Formula & Symmetry & System & Method & Remark & Result & experimental value \\
\hline
AlGa3P3N & R3m & - & PET-OMAD-S (machine-learned potential) & without LO-TO splitting & ω$_{max}$(Γ) 554 1/cm & - \\
fcc nickel & - & shear strain of +2.25% between the [110] and [001] directions & LDA & - & magnetization M 0.6 μB per atom & unstrained Ni (fcc, Fm-3m): saturation moment per atom = 0.604 μB \\
alpha-germanium(II) sulfide & - & - & rev-vdW-DF2 & - & mean atomic volume 21 Å³/atom & volume = 20.48 Å³/atom (diffraction) \\
Mg$_2$Au$_3$Zn & R$\bar{3}$m & - & LDA & - & near-Fermi-level density of states (DOS, window half-width ≈ 0.2 eV) 0.354 states/eV per atom & - \\